Task: estimate the DFT (r2SCAN) result for MgCdScN in Pm (Pm order with 33% unlike pairs).
Answer: volume per atom 18.1 Å^3/atom

Q: What does r2SCAN+D3(BJ) give for monoclinic C18H8N4O2 in C2/m (pressurized to 1 GPa)?
A: The computed smallest valence-to-conduction band gap at the same k-point is 1.689 eV.

Q: What does hybrid DFT (HSE06) give for tetragonal Pt5PbGe in P4/mmm?
A: The bulk modulus is 199 GPa.

Task: estimate the DFT (r2SCAN) result for tetragonal MgCrRh4Ga2 in P4/mmm.
Answer: total magnetic moment per atom 0.00 μB per atom

Q: What does DFT (r2SCAN) give for tetragonal Sr2OSe in P4/nmm?
A: The enthalpy of formation is -2.62 eV per atom.

Q: What does rev-vdW-DF2 give for orthorhombic SnPSe in Pnna (ε_biax = -3% in the (001) plane)?
A: The conduction-band effective mass is 0.54 mₑ.

Task: estimate the DFT-PBEsol result for NbV2Ge6 in C222.
Answer: enthalpy of formation -0.33 eV per atom

Q: What does MACE-MPA-0 (machine-learned potential) give for InGaP2 in P3m1?
A: The wavenumber of the lowest-lying optical phonon at the Brillouin zone centre (negative if imaginary) is 68.76 cm⁻¹.

Task: estimate the OFR2 result for monoclinic Sb2S3 (antimony sulfide) in P2_1/m.
Answer: median photon energy hν for optical transitions 2.804 eV

Q: What does r2SCAN+SOC give for orthorhombic Nb3InN in Cmcm?
A: The computed bandgap energy is 0.00 eV.

Task: estimate the optB86b-vdW result for Pd2NiSn in P4/mmm.
Answer: computed bandgap energy 0.00 eV

Q: What does DD-RSH-CAM give for CsAuHgSe2 in Cmme (on the lattice of CsAuHgS2)?
A: The computed bandgap energy is 2.49 eV.

Q: What does PBEsol+D3(BJ) give for tetragonal AgIn4AlSe8 in P-42m?
A: The reciprocal of the direction-averaged inverse hole effective mass is 0.990 mₑ.

Task: estimate the DFT (r2SCAN) result for monoclinic KTi2PbO6 in C2/c.
Answer: enthalpy of formation -2.55 eV per atom

Q: What does PET-OMat-S (machine-learned potential) give for hexagonal TaCu5 in P-62m (remark: without LO-TO splitting)?
A: The ω_max(Γ) is 224 cm⁻¹.

Q: What does TM give for Sc4HfCd5 in P4/mmm?
A: The computed bandgap energy is 0.00 eV.

Task: estimate the DFT (r2SCAN) result for monoclinic Ag3Ga2 in C2/m.
Answer: computed bandgap energy 0.00 eV

Q: What does DFT (r2SCAN) give for monoclinic InGaBi2 in C2/m (ε_biax = +0.8% in the (001) plane)?
A: The volume per atom is 28.7 Å^3/atom.

Task: estimate the HSE03 result for trigonal Ti6Sc2N in P-3m1.
Answer: volume per atom 17.2 Å^3/atom

Q: What does DFT (r2SCAN) give for tetragonal Hf4CO in I4_1md?
A: The enthalpy of formation is -1.31 eV per atom.

Q: What does GFN1-xTB (tight binding) give for rhombohedral InB4NP4 in R3m (same cell size and shape as GaB4NP4)?
A: The D(E) averaged from about 0.2 eV below to about 0.2 eV above EF is 0.311 states/eV per atom.

Task: estimate the HSEsol result for orthorhombic TiIr2 in Pnma.
Answer: computed bandgap energy 0.00 eV

Task: estimate the rev-vdW-DF2 result for hexagonal BaSn2 in P6/mmm.
Answer: volume per atom 36.8 Å^3/atom
Experiment gives BaSn2 (P-3m1) a volume of 34.65 Å³/atom (293 K, diffraction).

Task: estimate the PET-OMat-S (machine-learned potential) result for tetragonal Sc2MnPt9 in I4/mmm (I4/mmm-ordered, unlike-pair fraction 67%) (remark: not the ground state).
Answer: enthalpy of formation -0.80 eV per atom